DFT results

| Formula | Symmetry | System | experiment | Theory | Result |
|---|---|---|---|---|---|
| V11Ir | Immm | - | - | optB88-vdW | D(E) averaged from about 0.4 eV below to about 0.4 eV above EF 1.255 states/eV per atom |
| Bi10Te3 | R-3m | - | - | r2SCAN+D3(BJ) | mean atomic volume 35.2 Å3/atom |
| high-temperature cubic Ni3Sn | - | 8 GPa | Ni3Sn (Fm-3m) at ambient pressure: volume 13.37 Å³/atom (diffraction) | PBEsol | mean atomic volume 12.0 Å3/atom |
| Al8PAs5Sb2 | R3m | +1% biaxial strain in the (11-20) plane | - | PBEsol | mean atomic volume 24.4 Å3/atom |
| CeHI2 | P63/mmc | - | - | rev-vdW-DF2+SOC | magnetic moment 0.24 μ_B/atom |
| Cu5Zn4In | P4/mmm | - | - | PBEsol | heat of formation -0.06 eV atom⁻¹ |
| CaNiCl4 | I4/mcm | - | - | HSE06 | mean atomic volume 22.5 Å3/atom |
| Y6CAs2S3 | C2/m | - | - | vdW-DF-C09 | D(E) averaged from about 0.4 eV below to about 0.4 eV above EF 0.264 states/eV per atom |
| Ag2CdGeTe3S | P1 | P1 atomic arrangement with 50% mixed pairs | - | GW (G0W0 from HSE06) | calculated bandgap energy 0.53 eV |
| Ta2Se5 | Cmmm | - | - | SevenNet-l3i5 (machine-learned potential) | mean atomic volume 28.8 Å3/atom |
| Ag2InGaS4 | I-42m | - | - | PET-MAD-S 1.6+D3(BJ) (machine-learned potential) | heat of formation -0.64 eV atom⁻¹ |
| Fr4Mg2TeSe3 | Cm | - | - | MS2 | hole effective mass mh* harmonically averaged over directions 1.442 m0 |
| Pb3MgSe4 | I4/mmm | - | - | GW (G0W0 from r2SCAN) | calculated min. direct gap 1.010 eV; median optical transition energy 3.492 eV |
| C3S8 | P-1 | 1.5 GPa | - | r2SCAN+D3(BJ) | longest C–X distance (X = first-shell neighbor) 1.728 Å; volumetric strain -8.397 % |
| Ti3Au3Zn3Al2Ga | P-1 | P-1 atomic arrangement with 44% mixed pairs | - | HSE06 | calculated bandgap energy 0.00 eV |
| Sc3ZnO | Cmcm | - | - | HSE06 | D(E) averaged from about 0.2 eV below to about 0.2 eV above EF 0.325 states/eV per atom |
| thortveitite-type In2Ge2O7 | C2/m | -3.6% biaxial strain in the (100) plane | unstrained In2Ge2O7 (C2/m): band gap 4.43 eV | PBE0-1/3 | calculated bandgap energy 5.58 eV |
| Ruddlesden–Popper Sr3Ti2O7 | I4/mmm | +1.5% biaxial strain in the (100) plane | - | MACE-MPA-0+D3(BJ) (machine-learned potential) | strain energy per atom 5.207 meV/atom; average of the two in-plane principal stresses (tension taken as positive) 4.146 GPa |
| PdAuAg2Sn6 | P2 | - | - | MACE-MPA-0 (machine-learned potential) | mean atomic volume 23.9 Å3/atom |
| Ba2CaMgCd2N2As2 | Cm | - | - | HSE06 | calculated min. direct gap 0.719 eV |
| BaSr3Y2O6 | C2 | - | - | PBEsol | mean atomic volume 16.0 Å3/atom |
| Y5HfN6 | C2/m | at 10 GPa | - | r2SCAN+D3(BJ)-ATM+SOC | D(E) averaged from about 0.4 eV below to about 0.4 eV above EF 0.115 states/eV per atom |
| Cd8S6TeSe | Pm | - | - | PBEsol | strong optical absorption onset E_onset at 10 μm⁻¹ 2.648 eV; R(589 nm) 22.09 %; RI at 589 nm 2.748; extinction coefficient at 589 nm 0.247; RI at 193 nm 2.198; extinction coefficient at 193 nm 1.846 |
| Ga2PAs | P4/mmm | - | - | r2SCAN | D(E) averaged from about 0.2 eV below to about 0.2 eV above EF 0.470 states/eV per atom; avg. Fermi velocity vF 7.553 10⁵ m/s |